First-principles data

1. orthorhombic Zr$_{3}$BiN (zirconium bismuth nitride) in No. 63: r2SCAN meta-GGA cell volume per atom 19 A^3/atom
2. Pt2Mo-type VNi2 in Immm: r2SCAN meta-GGA cell volume per atom 11 A^3/atom; vs lab value: volume 11.57 Å³/atom (diffraction)